First-principles data

* BiSbTe3, 2D sheet, ε_biax = +0.5% in plane: DFT-PBEsol total energy per atom referenced to zero strain 0.355 meV/atom, average in-plane stress σ2D (+ tensile, − compressive) 0.366 N/m
* NbTi5 (Pmmm, no. 47): DFT-PBE calculated VBM–CBM gap 0.00 eV
* cubic SrTiO3 (Pm-3m), -1.5% uniaxial strain along [001]: B3LYP calculated VBM–CBM gap 3.57 eV [experiment: unstrained SrTiO3 (cubic perovskite, Pm-3m): band gap 3.1 eV]
* AlGa2As3 (Imm2, no. 44), ε_biax = +2% in the (001) plane: GFN1-xTB (tight binding) (remark: without LO-TO splitting) ω_max(Γ) 310 cm-1
* SiC (P3m1, no. 156), +3% (10-10) biaxial strain, out-of-plane dimension fixed: GFN1-xTB (tight binding) me* 0.64 m_0 [experiment: unstrained SiC (phase not stated): electron mass 0.6 m_e (mean value)]
* TiS (P-6m2, no. 187), under uniaxial strain of +1% in the [0001] direction: PET-OMAD-S (machine-learned potential) cell volume per atom 14.4 Å^3/atom [experiment: unstrained TiS (R-3m): volume 14.86 Å³/atom (diffraction)]
* CaSrSn2O6 (P4/mmm), at 3 GPa: AM05 (remark: doubtful) directional harmonic mean hole mass ⟨1/mh*⟩⁻¹ 1.018 m_0
* TaTi2VSi4 (Pmm2): DFT-PBEsol length of lattice vector a 3.474 angstrom, cell parameter along the b axis 7.522 angstrom, lattice parameter c 4.355 angstrom, D_calc 6.420 g/cm³, mean nearest-neighbour (NN) spacing 2.551 angstrom
* HfTi3Si3Ge (Pm): DFT-PBE minimum distance from Ti to its nearest neighbors 2.561 angstrom, maximum distance from Ti to its first-shell neighbors 2.849 angstrom
* Sc4InN5 (R-3m): DFT-PBE ΔEf -1.46 eV/atom
* MgGeN2 (R3m, no. 160), ε_biax = -0.75% in the (0001) plane: DFT-PBEsol (0001) out-of-plane strain 0.287 %
* cubic MoPbO3: PET-OMAD-S (machine-learned potential) (remark: without LO-TO splitting) ω_max(Γ) 560 cm-1
* rutile TiO2: DFT-PBE elastic constant C33 471.5 GPa, elastic constant C44 114.8 GPa, Poisson's ratio from the Hill-averaged bulk and shear moduli 0.276, longitudinal wave velocity of the polycrystalline aggregate 9.235 km s⁻¹, aggregate shear-wave velocity VS 5.134 km s⁻¹, Debye temperature (elastic) 773.0 K [experiment: C33 483.95 GPa (rutile, single crystal, 298 K), C44 125 GPa (rutile, single crystal, 293 K), Poisson's ratio 0.278 (rutile), longitudinal speed of sound 9.26 km/s (Voigt-Reuss-Hill average of measured elastic constants), transverse speed of sound 5.04 km/s (rutile, isotropic polycrystalline average), Debye temperature 760 K (rutile)]
* IrC (Pnma, no. 62): DFT-PBE DOS near EF (about ±0.2 eV) 0.278 states/eV per atom
* GaInBi2O6 (P-6m2, no. 187): PBE+D3(BJ) calculated VBM–CBM gap 1.37 eV
* PbCdCs2Br6 (P4/mmm, no. 123), ε_biax = +1.5% in the (100) plane: HSE06@PBE calculated VBM–CBM gap 1.44 eV
* Ba4ScSbTa2O12 (P4/mmm, no. 123): DFT-r2SCAN DOS near EF (about ±0.4 eV) 0.127 states/eV per atom
* LuF3 (P-3c1), +3.6% uniaxial strain along [0001]: r2SCAN+rVV10 calculated minimum vertical band gap 8.924 eV
* FeNaGeO4 (P213, no. 198): PBE+U ΔEf -1.96 eV/atom
* Al8Zn8Ni7Sc6 (Fm-3m, no. 225): DFT-PBE net spin moment 0.00 μB/atom
* CdBaSb2 (I4/mmm, no. 139): DFT-PBE D_calc 6.208 g/cm³, mean nearest-neighbour (NN) spacing 3.203 angstrom, length of lattice vector a 4.610 angstrom, lattice parameter c 24.83 angstrom, mean distance between the cadmium site and the 4 closest atoms 2.971 angstrom [experiment: density 6.56 g/cm³ (SrZnBi2 type, single crystal, X-ray density, X-ray diffraction), a = 4.558, c = 24.16 Å (SrZnBi2 type, single crystal, X-ray diffraction)]
* CoMn3La4Si4 (Pmm2, no. 25): MACE-MPA-0 (machine-learned potential) Hill shear modulus 25.56 GPa, Hill-averaged Young's modulus 64.50 GPa, Poisson's ratio from the Hill-averaged bulk and shear moduli 0.262, longitudinal wave velocity of the polycrystalline aggregate 3.669 km s⁻¹, aggregate shear-wave velocity VS 2.084 km s⁻¹, Debye temperature (elastic) 250.2 K
* Ir2Si (P63/mmc, no. 194), at p = 20 GPa: AM05 DOS near EF (about ±0.2 eV) 0.442 states/eV per atom
* Ag2Co3Eu (P6/mmm, no. 191): DFT-PBEsol ΔEf 0.22 eV/atom